Simulation summary

Calculations on Th7Sb4Te8 in Pm with r2SCAN+rVV10 yield a ΔH_f of -1.26 eV per atom. With r²SCAN, we obtain for V3Re3RuSi in R-3m (no spin) a ΔH_f of -0.43 eV per atom. Calculations on GdWRu4Si3 in P4/nmm, #129 with r²SCAN yield a ΔH_f of -0.64 eV per atom. With r2SCAN+D4, we obtain for AsCl3 (arsenic trichloride) in R-3, #148 a ΔH_f of -0.87 eV per atom. Calculations on Sc5Mg3Rh2Cd2 in F-43m with r²SCAN yield a ΔH_f of -0.48 eV per atom. With GGA-PBE, we obtain for LaPtSi3 in I4mm, #107 a ΔH_f of -0.85 eV per atom. With r²SCAN, we obtain for AgInP2Se6 in P-31c, #163 a ΔH_f of -0.32 eV per atom. With r2SCAN+rVV10, we obtain for Cs2PtXe in Fm-3m a ΔH_f of -0.02 eV per atom. Calculations on ScMo2Sn6 in C222, #21 with r²SCAN yield a ΔH_f of 0.03 eV per atom. With r²SCAN, we obtain for Li4SnS4 (lithium orthothiostannate) in I41/amd, #141 a ΔH_f of -1.13 eV per atom. With r²SCAN, we obtain for K2NaSbS3 in Cmc21 a ΔH_f of -1.08 eV per atom. With r²SCAN, we obtain for Li2TiN2 in Pmma, #51 a ΔH_f of -1.25 eV per atom. Calculations on ZnSn2Cl6 in P2/c, #13 with r2SCAN+rVV10 yield a ΔH_f of -1.25 eV per atom. With r²SCAN, we obtain for LaPtSi in P63/mmc, #194 a ΔH_f of -1.22 eV per atom. With r²SCAN, we obtain for Ba3SrTi2Re2O12 in I-42d, #122 a ΔH_f of -2.88 eV per atom. Calculations on Ti2ZnIn in Fm-3m, #225 with r²SCAN yield a ΔH_f of -0.15 eV per atom. Calculations on LiPt in Pm-3m with r²SCAN yield a ΔH_f of -0.51 eV per atom. With r2SCAN+U, we obtain for NaW2O6 in P4/mmm, #123 a ΔH_f of -2.22 eV per atom. With r²SCAN, we obtain for RbNaMn2P2 in P4/nmm a ΔH_f of -0.68 eV per atom. With r²SCAN, we obtain for Sr2La2Fe4O11 in P4/mmm, #123 a ΔH_f of -2.56 eV per atom. Calculations on orthorhombic silicon diselenide in Ibam, #72 with r2SCAN+rVV10 yield a ΔH_f of -0.49 eV per atom. In experiments on SiSe2 (Ibam), the formation enthalpy is -180 kJ/mol (298 K, thermochemical tables). With r2SCAN+U+rVV10, we obtain for MnBrCl in P21212 a ΔH_f of -1.41 eV per atom. With r²SCAN, we obtain for Na7Ca4Bi5 in I-4, #82 a ΔH_f of -0.75 eV per atom. With r²SCAN, we obtain for PtRhO4 in I41md a ΔH_f of -0.78 eV per atom. With r²SCAN, we obtain for BeSiAsP in I212121, #24 a ΔH_f of -0.37 eV per atom. With r2SCAN+U, we obtain for AgNiOsO4 in P2/m, #10 a ΔH_f of -0.94 eV per atom. With r2SCAN+rVV10, we obtain for ordered CsI0.8Cl0.2 in P4/mmm, #123 a ΔH_f of -1.90 eV per atom. With GGA-PBE, we obtain for LiLaEuTe3 in Cmcm, #63 a ΔH_f of -1.46 eV per atom. With GGA-PBE, we obtain for Ta5Pt6Sn6 in Cm, #8 a ΔH_f of -0.44 eV per atom. Calculations on Mg2GeSiO6 in R3, #146 with r²SCAN yield a ΔH_f of -2.65 eV per atom. With r2SCAN+U, we obtain for CrOsO4 in P21/c a ΔH_f of -1.71 eV per atom. With r²SCAN, we obtain for Co2Pt8Be in P4/mmm a ΔH_f of -0.18 eV per atom.